With optB88-vdW, we obtain for the Nb-Mo-Pt compound NbMoPt6 (P-6m2, No. 187) a density of states within about 0.2 eV of the Fermi energy of 0.598 states/eV per atom.
With DFT-PBE, we obtain for LiCuH2 (lithium copper hydride) (R-3m, No. 166) (C2/m before relaxation) (remark: doubtful) a mh* (harmonic average over directions) of 0.172 m₀.
Calculations on BaPbTiSnO6 (Aem2, No. 39) with DFT-PBE yield a formation energy per atom of -2.24 eV/atom.
Calculations on V3Al2N (vanadium aluminum nitride) (P4132, No. 213) (biaxially strained by +1% in the (001) plane) with revPBE yield a density of states within about 0.4 eV of the Fermi energy of 0.615 states/eV per atom.
With PET-OMat-S (machine-learned potential), we obtain for Hg2SSe (R-3m) an elastic stiffness c44 of 21.60 GPa, a Poisson's ratio (Voigt–Reuss–Hill average) of 0.344, a vL (polycrystal) of 3.072 km s⁻¹, a vt (polycrystal) of 1.500 km s⁻¹ and a ΘD (elastic) of 176.2 K.
With DFT-HSE06, we obtain for ordered Al0.5Ga0.5N (P3m1, No. 156) a computed min. direct gap of 4.407 eV.
With PBE+D3(BJ), we obtain for CdI2-type hafnium(IV) selenide (biaxially strained by +3% in the (0001) plane) (remark: without LO-TO splitting) a highest Γ-point phonon frequency of 204 1/cm.
Calculations on In5AlP6 (indium aluminum phosphide) (Cm, No. 8) (-2% [001] uniaxial strain) with DFT-PBEsol yield an electron band mass of 0.08 m₀.
With PBE+D3(BJ), we obtain for AuInBr4 (C2/m) an average volume per atom of 29.4 Å³/atom.
Experimentally, PdMg (P4/mmm) has a = 3.03 Å (CuAu I type (L1_0), primitive tetragonal cell). Calculations on the Pd-Mg compound PdMg (P4/mmm, No. 123) with DFT-PBEsol yield a length of lattice vector a of 3.034 Å, a lattice parameter c of 3.367 Å, a volumetric mass density of 7.006 g/cm³ and an average nearest-neighbor distance ⟨dNN⟩ of 2.727 Å.
Calculations on TaSi7C8 (P3m1, No. 156) with DFT-PBE yield an average volume per atom of 11.0 Å³/atom.
Calculations on HgZnS2 (P3m1) with Stillinger-Weber (force field) (remark: without LO-TO splitting) yield a highest Γ-point phonon frequency of 449 1/cm.
Calculations on Ge2InGaSe5 (P3m1, No. 156) with DFT (LDA) yield an average volume per atom of 22.0 Å³/atom.
With DFT-PBE, we obtain for the Y-Mn-Ga compound Y3Mn3Ga (Cmcm, No. 63) a largest local spin magnetic moment μ_spin of 2.260 Bohr magnetons.
With HSE06@PBE, we obtain for Ba2PbZrO6 (barium lead zirconium oxide) (P4/mmm, No. 123) a computed min. direct gap of 3.407 eV.
Calculations on WMoS3Se (P3m1, No. 156) (biaxially strained by -1.5% in the (0001) plane) with GFN1-xTB (tight binding) (remark: doubtful: it relaxed to a cell whose proportions differ from the given one's by over 8%) yield an average volume per atom of 17.3 Å³/atom.
With DFT-PBEsol, we obtain for Li2AuCl3 (P-3m1) (on the lattice of In2AuCl3) a computed min. direct gap of 1.143 eV.
Calculations on PbCd3Se2Te2 (Pm, No. 6) with SevenNet-l3i5 (machine-learned potential) (remark: without LO-TO splitting) yield a highest Γ-point phonon frequency of 164 1/cm.
Calculations on K5NaSe3 (potassium sodium selenide) (P-62m, No. 189) (constrained to the Rb5NaSe3 lattice) with PBE+D3(BJ) yield a computed min. direct gap of 1.070 eV.
Calculations on Si2CGe (R3m, No. 160) (+1.5% [11-20] uniaxial strain) with revPBE yield a density of states within about 0.2 eV of the Fermi energy of 0.197 states/eV per atom.
With PBEsol+D3(BJ), we obtain for MgZn2O3 (magnesium zinc oxide) (P3m1, No. 156) an electron band mass of 0.24 m₀.
Calculations on Cs2PNO6 (Pm, No. 6) (+2% equibiaxial strain in (100), other strain components zero) with DFT-PBEsol yield an electron band mass of 1.00 m₀.
Calculations on ordered Al0.75In0.25N (Cm, No. 8) (+1.5% [010] uniaxial strain) with DFT-r2SCAN yield a longest In bond length in the first coordination shell of 2.126 Å and an average strain perpendicular to the loading direction of -0.383 %.
With HSE06@PBE, we obtain for Tl6AsSbO6 (Cm, No. 8) (at 3 gigapascals) a computed min. direct gap of 1.954 eV.
With SCAN, we obtain for SbNbS4 (P3m1, No. 156) (remark: doubtful: it includes the strain energy of another functional's geometry) a formation energy per atom of -0.56 eV/atom.
Calculations on Ag3CdNiSe4 (silver cadmium nickel selenide) (P-43m, No. 215) (ferromagnetic (001) planes stacked antiferromagnetically) with DFT-PBEsol (remark: doubtful: it includes the strain energy of another functional's geometry) yield an energy with respect to the ferromagnetically initialized state of -0.86 meV per Ni atom.
In experiments on Cu2O (Pn-3m), the volume is 12.96 Å³/atom (diffraction). Calculations on cuprite (dicopper oxide) with rigid-ion Morse (force field) yield an average volume per atom of 13.0 Å³/atom.
Calculations on V2TaTiC4 (P2/c) (+0.75% biaxial strain in the (100) plane) with DFT-PBE yield a longest V bond length in the first coordination shell of 2.156 Å and an out-of-plane strain normal to (100) of -0.453 %.
Calculations on Ti2PdZn (P4/mmm) (-1% biaxial strain in the (001) plane) with DFT-r2SCAN yield a density of states within about 0.2 eV of the Fermi energy of 1.000 states/eV per atom and a mean carrier speed at the Fermi energy of 2.772 10⁵ m/s.
With PET-MAD-S 1.6+D3(BJ) (machine-learned potential), we obtain for Na2SrSnO4 (sodium strontium tin oxide) (P-6m2, No. 187) (-0.8% [0001] uniaxial strain) an average volume per atom of 15.5 Å³/atom.
With DFT (LDA), we obtain for ordered Ge0.5Si0.5O2 (C2, No. 5) (at 6 gigapascals) an average volume per atom of 12.2 Å³/atom.
Calculations on RuSi (ruthenium monosilicide) (P63/mmc, No. 194) (relaxed from the NiAs structure type) with DFT-PBE (remark: doubtful) yield a mean carrier speed at the Fermi energy of 2.456 10⁵ m/s.